compound, symmetry, case, theory, remark, result, measured
ScMgAl₂, "P4/mmm, No. 123", (111) slab, r2SCAN, -, WF 3.9 eV, -
A15 Zr3Sn, Pm-3n, (210) surface, r2SCAN, -, WF 3.8 eV, -
PbCu₂Te₃, "Imm2, No. 44", -, HSE06, -, computed E_gap 0.0 eV, -
TiV₃C, "Pnma, No. 62", Brᵢ center, r2SCAN, "in a cell of 40 atoms, with one C atom pushed out of its site", binding energy Eb of one inserted Br atom -1.77 eV; ΔV on adding one Br atom 17.5 Å³, -
C15 ZrNi₂, -, -, r2SCAN, -, cell volume per atom 14 Å³ per atom, volume 13.78 Å³/atom (diffraction)
La₂MgSi₂, "P4/mbm, No. 127", (301) slab, r2SCAN, -, WF 3.1 eV, -
HfNb₂Re, "Immm, No. 71", (001) slab, RPBE, -, Ead of H using RPBE -0.935 eV, -
Cu₈Sn, "I4/mmm, No. 139", -, "r2SCAN, from the Fermi surface", -, ⟨ħω_p⟩ 7.46 eV, -
Ag4In3Sb(SeO4)8, C2/m, -, r2SCANh, -, computed E_gap with SO coupling 2.60 eV; crystal density 4.76 g/cm³; energy relative to competing phases 40 meV per atom, -
FeCo₃Ga₄, "P4/mmm, No. 123", -, r2SCAN, -, largest atom-resolved magnetic moment 2.36 μ_B; magnetisation μ0M 0.00 T; absolute spin polarisation at the Fermi level 0.00 %; ferromagnetic stabilization energy relative to the lowest competing magnetic order -14 meV per magnetic atom, -
Cs₅AsS₄Cl₂, "Amm2, No. 38", (110) slab, r2SCAN, -, surface energy γ 0.2 J m⁻², -
TaTe2Cl6, P-1, -, r2SCAN+rVV10, -, crystal density 4.24 g/cm³; energy relative to competing phases -1 meV per atom; atomisation energy per atom 3.55 eV atom⁻¹, -
ordered Ga₀.₇₅Al₀.₂₅P, "I4̄2m, No. 121", -, a fit to the RPA's screening (on r2SCAN's bands), -, range-separation parameter μ 1.23 Å⁻¹, -
CsGdMgS₃, "Cmcm, No. 63", -, r2SCAN, -, bulk modulus B 28 GPa, -
Y₉In₃N₂, "P3̄m1, No. 164", -, r2SCAN, -, cell volume per atom 24 Å³ per atom, -
AuCu3-type YIn3, Pm-3m, -, r2SCAN+rVV10, -, crystal density 7.45 g/cm³; energy relative to competing phases -102 meV per atom; atomisation energy per atom 3.62 eV atom⁻¹; DOS at the Fermi level 0.48 per eV per atom, -
Zn₂Sn₂SbP₃, "C2, No. 5", Gaᵢ center, "r2SCAN+rVV10, against HSE06's band edges", -, "donor depth below Ec 0.09 eV; acceptor level position above Ev 0.97 eV; ionization energy of the deepest defect level, measured from the nearer band edge 0.09 eV", -
LS2, "Ccc2, No. 37", -, r2SCAN, -, cell volume per atom 11 Å³ per atom, "volume 11.23 Å³/atom (293 K, diffraction)"
Heusler Cu₂TiIn, "Fm3̄m, No. 225", (331) slab, r2SCAN, -, WF 4.6 eV, -
Hf₆ON, "R3̄, No. 148", -, r2SCAN, 57% if the elements aren't told apart, area fraction of the dominant facet family in the Wulff shape 30 %, -
Y₄Ni₃Zn, "Pmm2, No. 25", -, r2SCAN, -, elongation of the equilibrium crystal shape 1.06; flatness of the Wulff construction 1.16; area fraction of the dominant facet family in the Wulff shape 32 %; area-weighted mean surface energy from the Wulff construction 1.154 J m⁻²; ΔEf (5 nm particle) -0.166 eV atom⁻¹; Wulff crystal sphericity 0.92, -
Bi24VSb7Te48, P1, -, r2SCAN+rVV10, -, crystal density 7.04 g/cm³; energy relative to competing phases 58 meV per atom; atomisation energy per atom 2.76 eV atom⁻¹, -
Pb₉TiO₁₁, "P4, No. 75", -, r2SCAN+rVV10, -, shear modulus of elasticity 20 GPa; Young's modulus of elasticity 49 GPa, -
PtTe, "P4₂/m, No. 84", (121) slab, r2SCAN+rVV10, -, surface energy γ 0.9 J m⁻², -
sodium monosilicide, "C2/c, No. 15", -, r2SCAN, -, crystal density 1.79 g/cm³; energy relative to competing phases -62 meV per atom; atomisation energy per atom 2.94 eV atom⁻¹, -
cubic stannous telluride, -, -, r2SCAN+rVV10, -, cell volume per atom 32 Å³ per atom, volume 31.45 Å³/atom (diffraction)
thallous tungstate, "C2, No. 5", -, r2SCAN, -, bulk modulus B 22 GPa, -
Ac₂Pt₄Ge, "P2₁/m, No. 11", -, r2SCAN, -, net magnetization 0.0 μB/atom, -
Cu₁₆Al₁₅AsSe₁₆S₁₆, "C2, No. 5", -, r2SCANh, -, cell volume per atom 20 Å³ per atom, -
titanium tritelluride, "P2₁/m, No. 11", (101̄) slab, optB86b-vdW, -, WF 4.8 eV, -
Sr2CuO2Br, R-3m, (10-17) surface, r2SCAN+rVV10, -, surface energy γ 0.7 J m⁻², -
olivine-type LiScSiO₄, -, -, r2SCAN, -, crystal density 3.20 g/cm³; energy relative to competing phases -14 meV per atom; atomisation energy per atom 6.32 eV atom⁻¹, -